DFT results

| formula | symmetry | system | theory | result | observed |
|---|---|---|---|---|---|
| anti-Th3P4-type Pr4Bi3 | - | - | r2SCAN+rVV10 | orientationally averaged coefficient of linear thermal expansion αL at 300 K from fully quasiharmonic r²SCAN calculations 12.2 ppm/K; degree of cancellation of the positive thermal expansivity contribution by negative-γ phonon modes at T = 300 K (r2SCAN with dispersion correction) 0.00 %; thermal pressure coefficient in the high-temperature limit from dispersion-corrected r2SCAN 1.89 MPa/K | - |
| W2C | P-31m | - | the Boltzmann equation for a metal (r2SCAN, scaled by Ziman's formula, with PBEsol's spin-orbit correction) | electrical resistivity due to phonon scattering at 77 K in the Ziman approximation, using r2SCAN with any correction for spin-orbit interaction 10.54 uOhm cm | - |
| Ag1 Al5 Se8 | #111 | - | DD-RSH-CAM with spin-orbit coupling | calculated VBM–CBM gap 2.79 eV | - |
| Ag1 In1 Se4 Sn1 | #82 | - | r2SCAN+rVV10 | theoretical density 5.61 g/cm^3; formation energy with respect to competing phases 6 meV atom⁻¹; cohesion energy 3.34 eV atom⁻¹ | - |
| As2 Mn1 Sr2 | #72 | - | Boltzmann equation in r2SCAN+rVV10 | ratio of coherence conductivity κc to total lattice thermal conductivity κL at 300 K (BTE with the r2SCAN functional) 5.31 %; mean relative phonon linewidth at 300 K (BTE, r2SCAN) 1.49 % | - |
| Ti3Si2 | P4/mbm | - | r²SCAN | calculated VBM–CBM gap 0.00 eV | - |
| zinc-blende BePo | - | - | HSE06 | calculated direct gap Eg^dir 2.46 eV; calculated band gap with SOC 1.40 eV | - |
| Al1 Cu1 S1 Te1 | #24 | - | r²SCAN | calculated VBM–CBM gap 1.18 eV | - |
| BaMn4Cl12 | Im-3 | - | r2SCAN+U+rVV10 | volume per atom 24.0 Å^3/atom | - |
| Be1 Cd1 P4 Si2 | #82 | - | r2SCAN+rVV10 | elastic shear modulus 55 GPa; Young's modulus (Y) 139 GPa | - |
| HfCoSn | P-62m | - | r²SCAN | volume per atom 17.2 Å^3/atom | - |
| Au2 Hg1 S4 Sn1 | #121 | - | r2SCAN+rVV10 | volume per atom 23.9 Å^3/atom | - |
| B2 NdMg | - | - | r2SCAN+rVV10 | bulk modulus B0 39 GPa | - |
| Ge1 Pt1 Zn1 | #216 | - | r2SCAN, with independent particles | film k at 365 nm 2.00; index of refraction of the film at 365 nm 2.70 | - |
| Al1 Cu2 In1 S4 | #82 | - | AMSET without the carriers' screening of phonons (r2SCAN's bands fitted to HSE06's, with spin-orbit coupling) | POP share of the total hole scattering rate at 900 K (pure crystal) 95 %; AMSET p-type PF_best/PF_worst at 900 K and the optimal doping for the best axis 1.2; maximum p-type power factor along the best axis at 900 K from AMSET 23.2 μW/(cm K²); hole conductivity σp from AMSET (10¹⁹ holes/cm³, 900 K) 6 S/cm; hole mobility at p = 10¹⁹ cm⁻³ and 900 K (AMSET) 4 cm²/Vs | - |
| Al1 Hf1 Pt1 | #189 | - | Ziman's formula (on r2SCAN's electron-phonon coupling, with PBEsol's spin-orbit correction) | phonon-limited (1/ρ)(dρ/dT) at T = 300 K 0.355 % per K | - |
| Au3 Ca1 Pd2 | #191 | - | r²SCAN | ΔHf -0.49 eV atom⁻¹ | - |
| As3 Mg2 P1 Sn2 | #5 | - | HSE06 | calculated direct gap Eg^dir 1.44 eV | - |
| H1 La1 Mg1 Sn1 | #129 | - | r²SCAN | net magnetic moment μ 0.00 μB/atom | - |
| N8 Si6 Sr1 | #44 | - | HSE06 | calculated VBM–CBM gap 4.45 eV | band gap 3.6 eV (powder, diffuse reflectance edge) |
| Hf3CS3 | R3m | - | r²SCAN | theoretical density 8.47 g/cm^3; formation energy with respect to competing phases 184 meV atom⁻¹; cohesion energy 6.55 eV atom⁻¹; total DOS at the Fermi energy 0.42 per eV per atom | - |
| ordered MgSe0.5S0.5 | #115 | - | harmonic phonons in HSE06 (as a correction to r2SCAN's) | HSE06 mean phonon frequency ⟨ω⟩ 218 1/cm; vibrational zero-point energy (ZPE) with the HSE06 hybrid functional 40.6 meV atom⁻¹; lowest HSE06 phonon frequency among modes that double the primitive cell (negative if imaginary) 61.3 1/cm; upper limit of the phonon spectrum calculated with HSE06 393 1/cm | - |
| YZnPO | R-3m | (10-14) surface | r²SCAN | specific surface energy 0.68 J m-2 | - |
| Al2 As1 Bi1 | #122 | (102) surface plane | r2SCAN+rVV10 | specific surface energy 0.74 J m-2 | - |
| As1 In3 Se6 | #2 | - | r2SCAN+rVV10 | largest principal value of the r2SCAN BTE lattice thermal conductivity tensor at 300 K 1.33 W/(m·K) | - |
| Cr1 H2 Mg1 O10 P2 V1 | #2 | - | r2SCAN+U | net magnetic moment μ 0.00 μB/atom | - |
| Al1 F4 Na1 | #63 | - | r2SCAN+rVV10 | theoretical density 3.00 g/cm^3; formation energy with respect to competing phases 7 meV atom⁻¹; cohesion energy 5.04 eV atom⁻¹ | - |
| Sc5 Se4 | #87 | - | r²SCAN | ΔHf -1.51 eV atom⁻¹ | - |
| Ag2 Hg1 O2 | #96 | - | r²SCAN | bulk modulus B0 54 GPa | - |
| Al1 Cu1 Hg2 Te4 | #31 | - | r²SCAN | Debye velocity vD 1.86 km/s; longitudinal sound velocity along the fastest direction 3.68 km/s; speed of the slowest acoustic mode in its slowest direction 1.53 km/s; acoustic impedance Z (polycrystal) 21.8 MRayl; minimum lattice thermal conductivity at 300 K (Cahill model) 0.36 W/(m·K) | - |
| Ca3FeRhO6 | R-3c | - | r²SCAN | ΔHf -2.38 eV atom⁻¹ | - |
| Cu2CdSnSe2S2 | C2 | - | r²SCAN | calculated Kane energy EP of the lowest direct interband transition 2.41 eV | - |